With HSE06, we obtain for substitutional Ni on the Mg site (NiMg) in magnesium oxide MgO2 (#205) (1/16 substitution) a theoretical largest energy gap near the Fermi level of 5.472 eV, a theoretical HOMO-LUMO energy gap ΔE_HL of 5.472 eV, a total spin moment per cell of 2 μB and a largest atomic spin magnetic moment of 1.724 μB. Measurements on MgO2 (Pa-3) find an optical gap of 4.41 eV (nanostructure, UV-Vis absorption).
Calculations on the (100) face of sodium lithium silver iodide NaLi2AgI4 (#121) (t_film = 16.5 Å) with LDA yield a theoretical VBM–CBM gap of 2.50 eV.
Calculations on Ca3SiO (#221) with PBE0 yield a theoretical VBM–CBM gap of 1.08 eV. In the lab, Ca3SiO (Pnma) shows a band gap of 0.87 eV (powder, diffuse reflectance).
With r²SCAN, we obtain for substitutional Sr on the Ba site (SrBa) (6-fold site) in barium gold nitride Ba8AuN2 (#12) (x_Sr = 4.17%) a unit-cell edge length a of 16.38 Å, a b lattice parameter of 9.822 Å, a cell length c of 7.451 Å, an avg. dopant–NN distance of 2.376 Å and a ΔV/V (per-atom volumes) of -1.067 %.
With r²SCAN, we obtain for the neutral Se vacancy (VSe) (next to 1 Mn and 2 Sn) in a sheet of manganese tin selenide MnSnSe4 (36-atom supercell) a DOS within ~0.4 eV of E_F of 0.244 states/eV per atom, a spin polarization around the Fermi energy of 45.07 % and a largest atomic spin magnetic moment of 3.868 μB.
With PBEsol, we obtain for substitutional Sn on the Ti site (SnTi) in strontium hafnium titanium oxide Sr2HfTiO6 (#12) (1/4 substitution) a substitutional energy of 4.55 eV.
With PBEsol, we obtain for As substituting for Se in a sheet of ScSbSeTe2 (1 in 4) (remark: doubtful) a work function Φ of 5.09 eV.
Calculations on a neutral Cu vacancy (site 3 of 5) in NiCu5 (Amm2) (36-atom cell) with r²SCAN yield an average displacement of first-nearest-neighbor atoms away from the defect site of -0.024 Å and a displacement d_max of the most displaced host atom of 0.030 Å.